First-principles data

formula & space group & functional & remark & result & expt. \\
\hline
Na$_3$Tl$_3$CoO$_8$ & R-3m, #166 & r2SCAN meta-GGA & - & formation energy per atom -1.2 eV per atom & - \\
YPtSn$_3$ & Cmmm, #65 & r2SCAN meta-GGA & - & Drude plasma frequency 3.90 eV; v$_F$,rms 7.62 ×10⁵ m/s; ρλ 26.1 ×10⁻¹⁶ Ω m²; smallest principal plasma frequency 1.88 eV; Drude plasma energy (maximum over directions) 4.86 eV; electrical resistivity times electron mean free path (ρ·λ) for transport along the best axis 16.5 ×10⁻¹⁶ Ω m² & - \\
C$_{11}$H$_9$Cl$_2$N$_3$O$_5$ & P-1, #2 & r²SCAN+rVV10 & - & effective mass of electrons 28.00 m0 & - \\
Sr$_3$Ag$_7$Zn$_2$ & R-3m, #166 & r2SCAN meta-GGA & - & interband part of Im ε(ω) at a photon energy of 3 eV 2.6; interband part of Im ε(ω) at a photon energy of 5 eV 4.2 & - \\
CuZn$_4$Ga & I4/mcm, #140 & r2SCAN meta-GGA & - & density of states at the Fermi energy 0.27 per eV per atom & - \\
CaGa & I4/mmm, #139 & r2SCAN meta-GGA & - & d$_{NN}$(Ga–Ga) 2.72 angstrom; shortest Ca–Ga bond length 3.15 angstrom & - \\
KAu(N$_3$)$_4$ & C2/c, #15 & r2SCAN meta-GGA & - & K 3p orbital occupancy per atom 6.0; mean energy of the filled potassium 3p states measured from the valence band edge -11.89 eV; Au 5d orbital occupancy per atom 9.1; mean energy of the filled gold 5d states measured from the valence band edge -4.00 eV; N 2p orbital occupancy per atom 3.2; mean energy of the filled nitrogen 2p states measured from the valence band edge -4.66 eV & - \\
ScRuGa$_2$ & Fm-3m, #225 & r2SCAN meta-GGA & - & scandium 3d density of states at the Fermi energy per eV per scandium atom 0.37; ruthenium 4d density of states at the Fermi energy per eV per ruthenium atom 0.77; gallium 4s density of states at the Fermi energy per eV per gallium atom 0.080; gallium 4p density of states at the Fermi energy per eV per gallium atom 0.15 & - \\
Cs$_2$AsBrCl$_6$ & Fm-3m, #225 & r²SCAN+rVV10 & - & formation energy per atom -1.3 eV per atom & - \\
La$_2$Au$_3$Ge & Pmm2, #25 & r2SCAN meta-GGA & - & shortest Au–Ge bond length 2.60 angstrom; d$_{NN}$(Au–Au) 2.76 angstrom; shortest La–Au bond length 3.23 angstrom & - \\
ordered Hg$_{0.4}$Cd$_{0.4}$Zn$_{0.2}$Se & I-4m2, #119 & HSE06 hybrid DFT & - & calculated lowest direct bandgap 0.78 eV; calculated band gap in the presence of spin-orbit coupling 0.66 eV; calculated minimum direct band gap with spin-orbit coupling 0.66 eV & - \\
SrPdAuAl$_2$ & P4/nmm, #129 & r2SCAN meta-GGA & - & Pd quadrupolar coupling constant C$_Q$ (absolute value) 8.58 MHz; Pd NQR frequency ν$_{NQR}$ (highest line) 2.58 MHz & - \\
Cs$_2$B$_{12}$I$_{12}$ & R-3, #148 & r²SCAN+rVV10 & - & bulk modulus B$_0$ 11 GPa & - \\
MgInAl & C2/m, #12 & r2SCAN meta-GGA & - & resistivity × MFP, worst axis 11.8 ×10⁻¹⁶ Ω m² & - \\
Cs$_3$Gd$_2$Br$_9$ & R-3c, #167 & r²SCAN+rVV10 & - & formation energy per atom -2.1 eV per atom & - \\
GdRu$_4$B$_4$ & I4$_1$/acd, #142 & r2SCAN meta-GGA & - & bulk modulus B$_0$ 255 GPa & - \\
4Hc-tantalum(IV) selenide & P6$_3$mc, #186 & r²SCAN+rVV10 & metallic, and in good metals electrons carry most of the heat & B/G 1.65; longitudinal elastic wave velocity (v$_l$) 3.16 km s⁻¹; shear sound velocity 1.83 km s⁻¹; average acoustic velocity 2.03 km s⁻¹; T$_D$ 215 K; minimal lattice thermal conductivity (k$_{min}$) 0.48 W/(m·K) & TaSe2 (1T, commensurate CDW (star-of-David), triclinic AC stacking, P-1): Debye temperature 206 K (single crystal, calorimetric, specific heat) \\
CsLiCrTe$_3$ & P2$_1$/m, #11 & r²SCAN+rVV10 & - & shortest Li–Te bond length 2.68 angstrom; shortest Cr–Te bond length 2.73 angstrom; shortest Cs–Te bond length 3.76 angstrom & - \\
Rb$_3$PuO$_4$(OH)$_2$·3H$_2$O & C2/c, #15 & r²SCAN+U & - & atomic volume 12 Å^3/atom & - \\
Mg2ScMoO6 & P1 & r²SCAN+U & - & atomic volume 11 Å^3/atom & - \\
LaCu$_2$As$_2$ & P4/nmm, #129 & r2SCAN meta-GGA & - & density of states at the Fermi energy 0.18 per eV per atom & - \\
Mg$_4$Ag & I4/m, #87 & r2SCAN meta-GGA & - & ratio of absorption cross-section to particle volume for a small sphere suspended in water at wavelengths of 400 to 700 nm 5.5 μm²/μm³; ratio of absorption cross-section to particle volume for a small sphere suspended in water at wavelengths of 700 to 1350 nm 1.9 μm²/μm³ & - \\
Ba3Sr8Ca3 & C2/m & r2SCAN meta-GGA & - & average partial charge on barium by Bader partitioning 0.42 e; average partial charge on strontium by Bader partitioning 0.10 e; average partial charge on calcium by Bader partitioning -0.68 e & - \\
LiBaYCl$_6$ & P-31c, #163 & r²SCAN+rVV10 & - & effective mass of electrons 3.70 m0 & - \\